DFT results

## FeRh₄Si₂ [R-3m]
r2SCAN meta-GGA results
cell volume per atom: 13.6 Å³/atom

## CoIn₄ [Im-3m]
r²SCAN+rVV10 results
cell volume per atom: 22.6 Å³/atom

## BaGa₂O₄ [P2₁/m]
r2SCAN meta-GGA results
cell volume per atom: 13.1 Å³/atom

## Cd₅OS₄ [I-4m2]
HSE06 hybrid DFT results
cell volume per atom: 23.3 Å³/atom

## 1T-TiTe2 [P-3m1]
rev-vdW-DF2 results
cell volume per atom: 26.5 Å³/atom
expt.: volume 26.76 Å³/atom (diffraction)

## K₃SmSb₂O₆ [P-3m1]
r²SCANh results
cell volume per atom: 19.1 Å³/atom

## YIn₃N₄ [Cm]
HSE06 hybrid DFT results
cell volume per atom: 16.1 Å³/atom

## NiAs-type TiSb [P6₃/mmc]
r2SCAN meta-GGA results
cell volume per atom: 22.1 Å³/atom
expt.: volume 22.91 Å³/atom (diffraction)

## PbAl₂O₄ [Ama2]
r²SCAN0 results
cell volume per atom: 14.0 Å³/atom
expt.: volume 14.14 Å³/atom (diffraction)

## HfSe₂ [P-3m1]
HSE06+D3 results
cell volume per atom: 23.7 Å³/atom

## Ta₃Nb₂B₆ [Cmmm]
r2SCAN meta-GGA results
cell volume per atom: 10.7 Å³/atom

## Ti₂Mo₂C₃ [C2/m]
r2SCAN meta-GGA results
cell volume per atom: 11.3 Å³/atom

## NiSn(BO₃)₂ [R-3]
r2SCAN meta-GGA results
cell volume per atom: 9.4 Å³/atom

## Sc₂Ti₂O₇ [C2/m]
r2SCAN meta-GGA results
cell volume per atom: 13.1 Å³/atom

## Ba3Pt4As4 [Immm]
r2SCAN meta-GGA results
cell volume per atom: 22.8 Å³/atom

## CaScRh₂ [P4/mmm]
r2SCAN meta-GGA results
cell volume per atom: 18.0 Å³/atom

## CCl2F2 [Fdd2]
r²SCAN+D4 results
cell volume per atom: 19.6 Å³/atom

## Sr₂Mg₂Sb₃ [C2/m]
r²SCAN+rVV10 results
cell volume per atom: 31.1 Å³/atom

## Sr₂Zn₃Si [Fmmm]
r²SCAN+rVV10 results
cell volume per atom: 24.1 Å³/atom

## CrThN2 [P4/nmm]
r2SCAN meta-GGA results
cell volume per atom: 13.3 Å³/atom

## LaNiIn₄ [Cmcm]
r2SCAN meta-GGA results
cell volume per atom: 23.0 Å³/atom
expt.: volume 22.78 Å³/atom (diffraction)

## CaB₂C₂ [I4/mcm]
r2SCAN meta-GGA results
cell volume per atom: 10.5 Å³/atom

## SrAl2Sb2O7 [R32]
r²SCAN+rVV10 results
cell volume per atom: 15.9 Å³/atom

## Ra₂Mn(OH)₆ [P2₁/c]
r²SCAN+U results
cell volume per atom: 11.6 Å³/atom

## Fe₆RhSi [P4/mmm]
r2SCAN meta-GGA results
cell volume per atom: 12.1 Å³/atom

## alpha-PbO2-type TiO₂
HSE06 hybrid DFT results
cell volume per atom: 10.1 Å³/atom
expt.: TiO2 (P42/mnm): volume 10.40 Å³/atom (diffraction)

## Nb₂Cr₂C₃ [C2/m]
r2SCAN meta-GGA results
cell volume per atom: 11.2 Å³/atom

## monoclinic Ba₂TiO₄
r2SCAN meta-GGA results
cell volume per atom: 17.8 Å³/atom
expt.: volume 17.61 Å³/atom (diffraction)

## La3NiGa10 [Pmmm]
r²SCAN+rVV10 results
cell volume per atom: 20.1 Å³/atom

## Pd₅ZnSe [P4/mmm]
r2SCAN meta-GGA results
cell volume per atom: 15.6 Å³/atom

## tetragonal Fe₃B [I-4]
r2SCAN meta-GGA results
cell volume per atom: 9.8 Å³/atom

## 4H-SnSe₂
optB86b-vdW results
cell volume per atom: 26.2 Å³/atom
expt.: SnSe2 (P-3m1): volume 25.64 Å³/atom (diffraction)